zinc-blende AlAs (F-43m, no. 216), +2% biaxial strain parallel to (111)
functional: GFN1-xTB (tight binding)
V/N: 22.3 Å³ per atom
experiment: unstrained AlAs (F-43m): volume = 22.67 Å³/atom (diffraction)